DFT results

Task: estimate the GLLB-SC result for a 2D sheet of ZrSSe (space group C2/m) (1 layer thick).
Answer: calculated bandgap energy 1.74 eV
Experiment gives bulk ZrSSe (alloy, P-3m1) a band gap of 1.32 eV (optical absorption).

Q: What does HSE06@PBE give for Ag2InAlSe4 (space group I-4)?
A: The calculated widest band gap in the vicinity of the Fermi level is 1.460 eV and the calculated E_gap (HOMO-LUMO) is 1.460 eV.

Q: What does optB88-vdW give for Bi2Sb2SeSTe4 (space group Cm) (remark: doubtful: it includes the strain energy of another functional's geometry)?
A: The E_f is -0.21 eV atom⁻¹.

Task: estimate the DFT-LDA result for the (010) surface of AlBN2 (space group Pmc21) (15.0 Å film).
Answer: CBM depth below vacuum 3.37 eV

Task: estimate the r²SCAN result for VTaC2(110) (space group P4/mmm) (8.7-Å-thick slab).
Answer: DOS within ~0.2 eV of E_F 0.552 states/eV per atom

Q: What does HSE06@PBE give for SiC2(11-20) (space group P-3m1) (4.4-Å-thick slab) (remark: doubtful: the step to a band edge, which was taken from another method's bands, may not hold here)?
A: The CBM depth below vacuum is 4.29 eV.

Q: What does r²SCAN give for ordered Hf0.5Ti0.5Si2 (space group C2/m)?
A: The DOS within ~0.4 eV of E_F is 0.247 states/eV per atom.

Task: estimate the PBEsol+D3 result for substitutional arsenic on the oxygen site in rutile GeO2 (space group P4_2/mnm) (1 out of 16).
Answer: calculated widest band gap in the vicinity of the Fermi level 0.659 eV and calculated E_gap (HOMO-LUMO) 0.283 eV
As measured, undoped GeO2 (rutile, P42/mnm) has a band gap of 4.6 eV (single crystal, spectroscopic ellipsometry).